Calculations on half-Heusler YNiBi in F-43m with optB88-vdW yield a cell volume per atom of 23 Å³/atom.

Calculations on Sc₂LiNaS₄ in P3m1 (-1.5% biaxial strain in the (0001) plane) with sX-LDA yield a computed E_g^dir of 3.255 eV.

Calculations on Mo₂O₂ICl₇ in P1 (-1.5% biaxial strain in the (100) plane) with r²SCAN+rVV10 yield a total energy per atom referenced to zero strain of 2.050 meV per atom and a mean in-plane stress σ_∥ (positive = tensile) of -0.810 GPa.

Calculations on Pb2Mg2SSe3 in P4mm (at 4.5 GPa) with GLLB-SC yield a hole effective mass (harmonic mean over directions) of 0.303 m_0.

With r²SCAN+rVV10, we obtain for SnTiS₄ in P2/m a computed energy gap of 0.0 eV.

With LDA, we obtain for LiPt₄Sc₅ in P4/mmm (-0.8% biaxial strain in the (001) plane) a N(E) within ~0.2 eV of E_F of 0.783 states/eV per atom.

Calculations on Pd4NiAgSn2 in P4/nmm (on the lattice of Pd4AgAuSn2) with PBEsol yield a reflectance (589 nm) of 52.10 %, a n(589 nm) of 1.790, an optical constant k at λ = 589 nm of 2.676, a n(193 nm) of 1.551 and an optical constant k at λ = 193 nm of 1.891.

With r2SCAN, we obtain for K₂N₂Cl in C2/m (+0.75% uniaxial strain along [100]) a N(E) within ~0.2 eV of E_F of 0.531 states/eV per atom, a total energy per atom referenced to zero strain of 0.067 meV per atom and a longitudinal stress in uniaxial tension (+) or compression (−) of 0.155 GPa.

With mBJ, we obtain for H4MnO2Cl2 in C2/m (-3% uniaxial strain along [001]) (remark: not the ground state) a net magnetic moment μ of 0.6 Bohr magnetons per atom.

Calculations on chalcopyrite GaAgS₂ in I-42d with PBEsol yield a cell volume per atom of 21 Å³/atom. When it is measured, the volume is 21.30 Å³/atom (diffraction).

Calculations on Pb₃O₄ in Pbam (-0.5% uniaxial strain along [100]) with HSE06 yield a computed energy gap of 2.0 eV. In experiments on unstrained Pb3O4 (P42/mbc), the band gap is 2.1 eV (diffuse reflectance spectroscopy).

With PBEsol, we obtain for CuAu₂ in Fmmm (I4/mmm order) a N(E) within ~0.4 eV of E_F of 0.281 states/eV per atom.